Calculated properties

Ni3Ga4 (C2/m), +3% shear strain between [010] and [100]; PBEsol; mean distance to the nearest neighbour: 2.391 Å; shortest distance from Ga to its first shell of neighbours: 2.381 Å; longest distance from Ga to its first shell of neighbours: 2.527 Å
rhombohedral NbKO3 (R3m); BLYP; volume: 13.8 Å³ per atom; vs lab value: NbKO3 (P4mm): volume 12.98 Å³/atom (diffraction)
B3 ZnO; PBE0@PBE; calculated band gap: 3.21 eV; vs lab value: band gap 3.27 eV (zinc blende)
monoclinic NiCoB2 (P21/m), -2.4% [001] uniaxial strain; PET-OMAD-S (machine-learned potential); energy relative to the unstrained cell: 4.429 meV/atom; uniaxial stress, positive in tension: -7.873 GPa
monoclinic Ga2InBN4 (Pm); LAK; electron effective mass: 0.20 electron masses
tetragonal ordered Zr0.5Ti0.5O2 (I-4m2), +1.2% [110] uniaxial strain; LDA; energy relative to the unstrained cell: 0.722 meV/atom; uniaxial stress, positive in tension: 1.631 GPa
monoclinic Fe2PbNaF9 (C2/c); PBE+U; volume: 13.9 Å³ per atom
monoclinic ordered RuGe0.5Si0.5 (P21), -0.8% [010] uniaxial strain; MACE-MPA-0 (machine-learned potential); energy relative to the unstrained cell: 0.498 meV/atom; uniaxial stress, positive in tension: -1.447 GPa
tetragonal ordered CoGa0.5Al0.5 (P4/mmm), biaxially strained by +0.8% in the (100) plane; PET-MAD-S 1.6 (machine-learned potential); lowest optical phonon at the zone centre (negative if imaginary): 192.5 cm⁻¹
orthorhombic ordered SrHf0.5Ti0.5O3 (Amm2), biaxially strained by -1.5% in the (100) plane; PBE; energy relative to the unstrained cell: 4.809 meV/atom; mean in-plane stress, positive in tension: -3.980 GPa
NaLaZr2O6 (I-42m); RPBE (remark: doubtful: it includes the strain energy of another functional's geometry); formation energy: -3.02 eV per atom
HfO2 (P42/nmc); WC; shear modulus (Hill average): 67.08 GPa; Young's modulus (Hill average): 181.5 GPa; elastic constant C11: 402.4 GPa; elastic constant C12: 244.0 GPa; elastic constant C13: 73.13 GPa; vs lab value: HfO2 (P21/c): shear modulus 109.2 GPa (powder, sonic resonance at room temperature); HfO2 (monoclinic, P21/c): Young's modulus 240 GPa (298 K)
monoclinic ordered HgS0.25Se0.25Te0.5 (Cm); Stillinger-Weber (force field) (remark: without LO-TO splitting); highest zone-center phonon: 322 cm⁻¹
tetragonal ordered Sr0.5Ca0.5TiO3 (I-42m), biaxially strained by -2.4% in the (001) plane; r2SCAN (remark: doubtful); electron effective mass: 0.91 electron masses
CoZn3 (P42/mnm); SevenNet-l3i5 (machine-learned potential); lowest optical phonon at the zone centre (negative if imaginary): 31.75 cm⁻¹
tetragonal Ni3CoFe2Mn2 (P4mm); PBEsol; volume: 10.5 Å³ per atom